DFT results

According to GGA-PBE, the chromium manganese gallium nitride CrMn₂GaN (P4/mmm, No. 123) (under biaxial strain of -3% in the (001) plane) has a theoretical band gap of 0.00 eV. At the HSE06 hybrid DFT level, a two-dimensional structure of ordered W₀.₅Mo₀.₅Se₂ (uniaxial Δa/a0 = +0.75%, with a the shortest lattice vector) (remark: doubtful: the k-points may have missed a band edge, or a crossing of bands) shows a theoretical band gap of 2.10 eV. At the DFT-LDA level, BaGd intermetallic (Pm3̄m, No. 221) shows a theoretical band gap of 0.00 eV. At the HSE06@PBE level, B₁₂PbSn (P4/mmm, No. 123) shows a theoretical band gap of 1.35 eV. According to PBE+D3(BJ), WMoS4 (P-6m2) has a theoretical band gap of 0.82 eV. Measurements on WMoS4 (alloy, P63/mmc) find a band gap of 1.4 eV (photoluminescence at ambient conditions). According to GGA-PBEsol, the sodium bismuth sulfide NaBiS₂ (I4₁/amd, No. 141) (+2% biaxial (001) strain at constant perpendicular cell length) has a theoretical band gap of 0.82 eV. In the lab, NaBiS2 (alloy, Fm-3m) shows a band gap of 1.4 eV (nanostructure, optical absorption). At the PBE0@PBE level, Cl₄Cs₆O (R3̄c, No. 167) shows a theoretical band gap of 4.46 eV. At the r2SCAN meta-GGA level, AlB2-type YB2 (P6/mmm) (+2% biaxial strain in the (0001) plane) shows a theoretical band gap of 0.00 eV. Experimentally, unstrained YB2 (P6/mmm) has a band gap of 0 eV (metallic, no gap). At the GGA-PBEsol level, ordered Hf₀.₂₅Zr₀.₂₅Ti₀.₅O₂ (Pmm2, No. 25) shows a theoretical band gap of 2.28 eV. At the r2SCAN meta-GGA level, CuBiO2 (R-3m) (on the lattice of NaBiO2) shows a theoretical band gap of 0.00 eV. At the HSE06 hybrid DFT level, half-Heusler BiPtY (under biaxial strain of -3% in the (111) plane) shows a theoretical band gap of 0.00 eV. According to GGA-PBEsol, NaCl-type AsY (-0.75% [001] uniaxial strain) has a theoretical band gap of 0.00 eV. At the HSE06@PBE level, α-Ga₂O₃ (R3̄c, No. 167) shows a theoretical band gap of 4.40 eV. Measurements on it find a band gap of 5.1 eV (α, corundum). According to revPBE, GeIn₂Na₂S₆ (Cc, No. 9) (+2.25% [100] uniaxial strain) has a theoretical band gap of 2.30 eV. When unstrained GeIn2Na2S6 (Cc) is measured, the band gap is 3.17 eV (powder, 298 K, UV-vis diffuse reflectance). According to HSE06@PBE, PbBr2 (P42/mnm) (+1% biaxial strain in the (001) plane, other dimensions held) has a theoretical band gap of 3.17 eV. When unstrained PbBr2 (Pnma) is measured, the optical gap is 3.93 eV (8 K, two-photon excitation spectroscopy). At the r2SCAN meta-GGA level, 4H-CSi (P6₃mc, No. 186) (at a pressure of 5 GPa) shows a theoretical band gap of 2.60 eV. In the lab, CSi (4H, P63mc) at ambient pressure shows a band gap of 3.2 eV (indirect). According to GGA-PBEsol, MgBi (P-6m2) has a theoretical band gap of 0.00 eV. According to GW (G₀W₀@LDA), cubic O₃SrTi (Pm3̄m, No. 221) (under biaxial strain of -1% in the (001) plane) has a theoretical band gap of 3.47 eV. As measured, unstrained O3SrTi (Pm-3m) has a band gap of 3.2 eV (298 K). According to GW (G₀W₀@LDA), zinc-blende InP (F4̄3m, No. 216) (-1.5% [110] uniaxial strain) has a theoretical band gap of 1.19 eV. As measured, InP (F-43m) has a band gap of 1.3 eV (p-type). According to vdW-DF-C09, ZrAl (P4/mmm) has a theoretical band gap of 0.00 eV. In experiments on ZrAl (Cmcm), the band gap is 0 eV (metallic, no gap). At the GGA-PBE level, the palladium cobalt silicide PdCo₃Si₂ (P3̄m1, No. 164) (at a pressure of 3 GPa) shows a theoretical band gap of 0.00 eV. According to GGA-PBEsol, Si6CGe5 (P3m1) (-1.5% biaxial strain in the (0001) plane) has a theoretical band gap of 0.00 eV. At the HSEsol level, α-NaAlO2 (R-3m) shows a theoretical band gap of 6.68 eV. According to GGA-PBE, B1 PbSe has a theoretical band gap of 0.42 eV. As measured, it has a band gap of 0.27 eV (cubic, 300 K).